First-principles data

MoP2 (space group No. 36), -1% uniaxial strain along [100]; r²SCAN; lowest zone-centre optic mode frequency (negative when imaginary): 218.2 cm^-1
CoPt2NiSi2 (space group No. 160), -0.75% biaxial strain in the (0001) plane; SCAN+rVV10; volume: 13 Å³ per atom
Ti3Ta2NbMo3Al3 (space group No. 35); r²SCAN; calculated density: 8.171 g/cm³; mean nearest-neighbor separation: 2.746 Å; a-axis lattice constant: 4.626 Å; cell length b: 13.88 Å; lattice parameter c: 6.123 Å; mean nearest-neighbour (NN) distance of niobium for a coordination number of 14: 2.965 Å
CaPdAl6 (space group P4/mmm), -0.8% biaxial strain in the (001) plane; HSE06 (remark: without LO-TO splitting); maximum zone-center phonon frequency (no LO-TO splitting): 411 cm^-1
MgTiF6 (space group No. 225); SCAN; calculated E_g^dir: 5.249 eV
AgLa2 (space group No. 123); LDA (remark: doubtful: it includes the strain energy of another functional's geometry); formation energy from the elements: -0.1 eV per atom
Cs2RbAsF6 (space group No. 225), +0.8% uniaxial strain along [110]; PET-MAD-S 1.6 (machine-learned potential); lowest zone-centre optic mode frequency (negative when imaginary): -65.58 cm^-1
SrCaO4 (space group No. 5); RPA@r2SCAN; formation energy from the elements: -2.2 eV per atom
Zr2CSi (space group No. 31); PBEsol; a-axis lattice constant: 3.220 Å; cell length b: 7.169 Å; lattice parameter c: 5.234 Å; calculated density: 6.117 g/cm³; mean nearest-neighbor separation: 2.341 Å
Pb4Se3Te (space group No. 160); BEEF-vdW; volume: 42 Å³ per atom
NaGaAs (space group No. 12); HSE06 (remark: without LO-TO splitting); maximum zone-center phonon frequency (no LO-TO splitting): 266 cm^-1
EuMn2As2 (space group P-3m1); SOGGA (remark: not the ground state); volume: 18 Å³ per atom
CaAgGaSe2S (space group No. 1); HSE06; formation energy from the elements: -1.1 eV per atom
HfTi2FeOs2Al6 (space group No. 44); MACE-MPA-0 (machine-learned potential); volume: 15 Å³ per atom
CsLiSe (space group P4/nmm); LDA; lowest zone-centre optic mode frequency (negative when imaginary): 59.58 cm^-1
SiGe4C (space group P3m1), at 4.5 GPa; LDA; lowest zone-centre optic mode frequency (negative when imaginary): 63.79 cm^-1
Zr2Ag3 (space group No. 139); LDA; volume: 18 Å³ per atom
Cu2ZnGeTe3S (space group No. 8); HSE06; calculated E_g^dir: 0.667 eV
Cd2Sn2S3Te (space group No. 38); rVV10; formation energy from the elements: -0.4 eV per atom
RbLiCdO2 (space group C2/m), +3% biaxial strain in the (001) plane; r2SCANh; calculated VBM–CBM gap: 2.4 eV
SrMgO2 (space group No. 141); LDA (remark: doubtful: it includes the strain energy of another functional's geometry); formation energy from the elements: -2.9 eV per atom
Be2Zn3Se4Te (space group R3m), -3% biaxial strain in the (11-20) plane; DD-PBE0; calculated VBM–CBM gap: 2.5 eV
Zr5VC6 (space group No. 164); PBEsol; volume: 12 Å³ per atom
AlSb (space group No. 136), -1.5% uniaxial strain along [110]; PBEsol (remark: without LO-TO splitting); maximum zone-center phonon frequency (no LO-TO splitting): 330 cm^-1 [observed: unstrained AlSb (F-43m): highest zone-centre phonon 319 cm⁻¹ (infrared reststrahlen reflectivity)]
full-Heusler Fe2GaV, -1.5% biaxial strain in the (001) plane; PET-MAD-S 1.6 (machine-learned potential); volume: 11 Å³ per atom
TaNb2Te6H3 (space group No. 8); HSE06+D3(BJ) (remark: without LO-TO splitting); maximum zone-center phonon frequency (no LO-TO splitting): 1127 cm^-1
W3Cu2Al3 (space group No. 156); PET-OMat-S (machine-learned potential) (remark: without LO-TO splitting); maximum zone-center phonon frequency (no LO-TO splitting): 353 cm^-1
Cs2MgGeCl6 (space group No. 225); optB88-vdW; calculated VBM–CBM gap: 3.2 eV
CdZnSi2As4 (space group I-4); PET-MAD-S 1.6 (machine-learned potential); K_0: 66 GPa
FeMn4Ge3 (space group No. 123); PBEsol; density of states within about 0.2 eV of the Fermi energy: 0.918 states/eV per atom; spin polarisation near the Fermi level: -22.17 %; maximum spin magnetic moment on a single atom: 1.877 μ_B
Sr2LaTaO6 (space group No. 148); PBEsol; ε(0): 42 [observed: Sr(La0.5Ta0.5)O3 (alloy, P21/c): static permittivity 27.1 (ceramic, at 8.4 GHz)]
NaAg2BiBr3Cl3 (space group No. 1); PET-OMat-S (machine-learned potential); volume: 30 Å³ per atom